DFT results

- Cs2SnCl3Br [I4mm, #107]: LDA computed smallest direct gap 1.410 eV
- YLuGe2O7 [C2, #5]: HSE06+BSE n(589 nm) with excitonic effects 1.917
- Au2CdGeS4 [Pmn21], +1.6% biaxial strain in the (100) plane: r²SCAN strain-induced change in total energy 1.465 meV/atom, average of the two in-plane principal stresses (tension taken as positive) 0.667 GPa
- Ti2TaV3C4 [P-3m1, #164], pressurized to 12 GPa: PBEsol+DMFT long-time d-shell moment in the paramagnet (maximum over sites) 0.486 Bohr magnetons, max. instantaneous d moment 1.835 Bohr magnetons, ratio of the quasiparticle effective mass to the band mass 1.434
- cubic BaFeO3, +2.4% [111] uniaxial strain: optPBE-vdW V/N 12.6 Å³/atom; vs expt.: unstrained BaFeO3 (R3m): volume 13.08 Å³/atom (293 K, diffraction)
- RuNi3Pt2 [P3m1, #156]: PBEsol+DMFT long-time d-shell moment in the paramagnet (maximum over sites) 0.417 Bohr magnetons, max. instantaneous d moment 1.583 Bohr magnetons, ratio of the quasiparticle effective mass to the band mass 2.009
- CH8N4O4Se [P-1, #2]: rVV10 CBM effective mass 1.03 m0
- IrCo4Ni2 [R3m, #160], biaxial ε∥ = -1%, (0001) plane: PBEsol net spin moment 1.12 μB per atom
- USb2 [P4/nmm], +1.5% uniaxial strain along [100], other dimensions held: PBEsol average nearest-neighbor distance ⟨dNN⟩ 3.069 angstrom, minimum distance from Sb to its nearest neighbors 3.028 angstrom, maximum first-shell bond length around antimony 3.223 angstrom
- LaPd2SbAs [P4/nmm, #129]: PET-OMat-S (machine-learned potential) V/N 21.6 Å³/atom
- CoPtRu2Al4 [P4mm, #99]: PBEsol C33 349.7 GPa, C44 116.5 GPa, polycrystalline Poisson's ratio ν (Hill average) 0.293, polycrystalline longitudinal sound velocity 6.135 km/s, transverse wave speed cT in a polycrystalline solid 3.320 km/s, elastic-constant Debye temperature TD 469.4 K
- famatinite-type In3GaAs4 [I-42m], -3% uniaxial strain along [001]: r²SCAN V/N 26.7 Å³/atom
- YPtAlGe [Cmcm]: SevenNet-l3i5 (machine-learned potential) (remark: doubtful: it relaxed to a cell whose proportions differ from the given one's by over 8%) GH 25.98 GPa, aggregate Young's modulus Y (VRH) 72.04 GPa, polycrystalline Poisson's ratio ν (Hill average) 0.387, polycrystalline longitudinal sound velocity 4.167 km/s, transverse wave speed cT in a polycrystalline solid 1.792 km/s, elastic-constant Debye temperature TD 223.3 K
- Mg6MnO8 [Fm-3m, #225], +1% [001] uniaxial strain: r²SCAN largest on-site spin moment 2.663 Bohr magnetons
- Mo2VReS8 [Imm2, #44], +2.4% (010) biaxial strain, out-of-plane dimension fixed: PET-OMat-S+D3(BJ) (machine-learned potential) strain-induced change in total energy 15.68 meV/atom, average of the two in-plane principal stresses (tension taken as positive) 5.898 GPa
- LaMn2Si2N [Cmmm, #65]: HSE06 largest on-site spin moment 3.074 Bohr magnetons